Calculated properties

- cubic SrCl₂: DFT-PBEsol lattice constant a 6.905 Å, density 3.197 g/cm³, mean distance to the nearest neighbour 2.990 Å [experimental value: a = 7 Å (cubic), density 3.052 g/cm³ (cubic, 298 K)]
- antifluorite Li₂Te (space group Fm3̄m), +1.2% uniaxial strain along [111]: GW (G₀W₀@PBE) theoretical smallest direct gap 4.554 eV
- CsCl-type IrAl, -1% biaxial strain in the (001) plane: DFT-r2SCAN (remark: without LO-TO splitting) highest zone-center phonon frequency 302 cm⁻¹
- NaCl-type MgSe: DFT-PBEsol theoretical smallest direct gap 2.520 eV [experimental value: MgSe (zincblende, F-43m): band gap 4.0 eV]
- hafnium ruthenium platinum silicide (HfRuPtSi₂) (space group I4̄m2): DFT-PBEsol formation energy -0.83 eV per atom
- TiInN2 (space group P4/mmm), 1 + 1 superlattice: DFT-r2SCAN density of states within about 0.4 eV of the Fermi level 0.429 states/eV per atom
- W₇Ta intermetallic (space group P4̄m2): PET-MAD-S 1.6 (machine-learned potential) elastic constant C44 97.82 GPa, Poisson's ratio (Hill average) 0.279, longitudinal speed of sound in a polycrystal 4.599 km/s, transverse speed of sound in a polycrystal 2.546 km/s, elastic Debye temperature 332.2 K
- L12 Pt₃In (space group Pm3̄m), -0.5% biaxial strain in the (001) plane: DFT (LDA) density of states within about 0.2 eV of the Fermi level 0.715 states/eV per atom, mean Fermi velocity 4.090 10⁵ m/s, energy relative to the unstrained cell 0.701 meV/atom, mean in-plane stress, positive in tension -1.361 GPa
- yttrium gallium nitride (YGaN₂) (space group P3m1): PET-OMat-S (machine-learned potential) shear modulus (Hill average) 32.63 GPa, Young's modulus (Hill average) 89.81 GPa, elastic constant C11 169.6 GPa, elastic constant C12 92.17 GPa, elastic constant C13 98.11 GPa, elastic constant C33 171.9 GPa
- cubic YSn₃: PET-MAD-S 1.6 (machine-learned potential) volume 25.9 Å³ per atom
- 2H-GaSb: PET-OMAD-S (machine-learned potential) (remark: without LO-TO splitting) highest zone-center phonon frequency 214 cm⁻¹ [experimental value: GaSb (zinc blende, F-43m): highest zone-centre phonon 225.6 cm⁻¹ (Raman scattering)]
- Ga2AlN3 (space group P3m1), +1% biaxial strain in the (0001) plane: B3LYP theoretical smallest direct gap 4.014 eV [experimental value: Ga2AlN3 (alloy, P63mc): band gap 4.09 eV (film, photoluminescence peak)]
- ZnPt (space group P-6m2), on the lattice of LiPt: DFT-r2SCAN (remark: without LO-TO splitting) highest zone-center phonon frequency 252 cm⁻¹
- 3C-SiC (space group F-43m): PET-OMAD-S (machine-learned potential) Vickers hardness (empirical estimate) 26.20 GPa, longitudinal speed of sound in a polycrystal 11.75 km/s, transverse speed of sound in a polycrystal 7.343 km/s, elastic Debye temperature 1105 K [experimental value: microindentation hardness 25.5 GPa (β), longitudinal speed of sound 11.2 km/s (cubic), Debye temperature 1200 K (3C, 300 K); SiC (phase not stated): transverse speed of sound 7.3 km/s]
- ZnCu2Ge (space group Fm-3m): AM05 volume 13.2 Å³ per atom
- AlPb3 (space group Pm-3m): EAM (force field) volume 27.4 Å³ per atom
- hafnium palladium silicide (HfPd₂Si₂) (space group I4/mmm), on the lattice of HfNi2Si2: DFT (LDA) density of states within about 0.2 eV of the Fermi level 0.464 states/eV per atom
- indium aluminum arsenide (In₂AlAs₃) (space group I4̄m2): DFT-PBEsol (remark: without LO-TO splitting) highest zone-center phonon frequency 342 cm⁻¹
- LiRuGa₂ intermetallic (space group Fm3̄m): PET-OMAD-S (machine-learned potential) bulk modulus 118 GPa
- CaAl2S4 (space group I-4): PET-OMat-S (machine-learned potential) (remark: doubtful: it relaxed to a cell whose proportions differ from the given one's by over 8%) volume 24.0 Å³ per atom
- Nb₂CSn MAX phase: PW91 volume 16.2 Å³ per atom
- NbTa intermetallic (space group Pm3̄m): PET-OMat-S (machine-learned potential) formation energy 0.00 eV per atom
- TaSiC₂ (space group P3m1): PET-MAD-S 1.6 (machine-learned potential) lowest optical phonon at the zone centre (negative if imaginary) 86.17 cm⁻¹
- Zn₂SSe (space group P3m1), -0.8% biaxial strain in the (0001) plane: DFT-PBEsol shear modulus (Hill average) 30.70 GPa, Young's modulus (Hill average) 81.04 GPa, elastic constant C11 118.7 GPa, elastic constant C12 58.19 GPa, elastic constant C13 44.90 GPa